Computed values

With SevenNet-l3i5 (machine-learned potential), we obtain for tetragonal Fe<sub>2</sub>NiZr<sub>3</sub> (I4/mmm, No. 139) a bulk modulus B<sub>0</sub> of 152 GPa.

Calculations on cubic CaMnO<sub>3</sub> (Pm-3m, No. 221) with HSE12s (remark: not the ground state) yield a net spin moment of 0.60 μB per atom.

Calculations on hexagonal Bi<sub>2</sub>La<sub>2</sub>Pt (P6<sub>3</sub>/mmc, No. 194) with hybrid DFT (HSE06) (remark: doubtful: it includes the strain energy of another functional's geometry) yield a formation enthalpy of -1.22 eV per atom.

Calculations on trigonal HgSe<sub>3</sub>Te<sub>3</sub>Zn<sub>5</sub> (P3m1, No. 156) (+6.75% [11-20]/[1-100] shear strain) with DFT (r2SCAN) yield an energy relative to the unstrained structure of 8.428 meV atom⁻¹ and a shear stress component of 1.520 GPa.

Calculations on orthorhombic B<sub>2</sub>CoFe (Amm2, No. 38) with DFT (PBEsol) yield a unit-cell parameter a of 3.002 Å, a b lattice parameter of 2.810 Å, a unit-cell edge length c of 7.234 Å, a ρ of 7.421 g/cm³ and an average nearest-neighbor distance ⟨d<sub>NN</sub>⟩ of 1.957 Å.

Calculations on IrGe (Pnma) with DFT (r2SCAN) yield a volume of 15.6 A^3/atom. As measured, it has a volume of 15.37 Å³/atom (diffraction).

With r²SCAN+D3(BJ), we obtain for tetragonal GeS<sub>2</sub> (P4<sub>2</sub>/nmc, No. 137) (under an applied pressure of 1 GPa) a harmonic average of the effective mass of holes over crystal directions of 1.139 mₑ.

Calculations on trigonal C<sub>2</sub>Hf<sub>3</sub>Se<sub>2</sub>Ti (P-3m1, No. 164) with SevenNet-l3i5 (machine-learned potential) yield a lowest Γ-point phonon frequency excluding acoustic modes (imaginary reported as negative) of 33.63 cm^-1.

Calculations on trigonal Cd<sub>5</sub>MgSe<sub>2</sub>Te<sub>4</sub> (P3m1, No. 156) with PET-OMat-S (machine-learned potential) yield an elastic tensor component C<sub>44</sub> of 11.65 GPa, a ν<sub>H</sub> of 0.340, a polycrystalline P-wave velocity of 3.262 km s⁻¹, a transverse sound velocity v<sub>t</sub> of the polycrystalline aggregate of 1.608 km s⁻¹ and a Debye temperature (elastic) of 166.2 K.

Calculations on monoclinic As<sub>3</sub>Ge<sub>2</sub>PZn<sub>2</sub> (C2, No. 5) with SevenNet-l3i5 (machine-learned potential) yield a formation enthalpy of -0.18 eV per atom.

Calculations on cubic GeMn<sub>3</sub> (Pm-3m, No. 221) (moments aligned in the same direction) with DFT (r2SCAN) (remark: doubtful) yield a volume of 13.6 A^3/atom.

Calculations on triclinic HKP (P1, No. 1) (+3% [100] uniaxial strain, lateral dimensions fixed) with DFT (PBEsol) yield a CBM effective mass of 0.49 mₑ.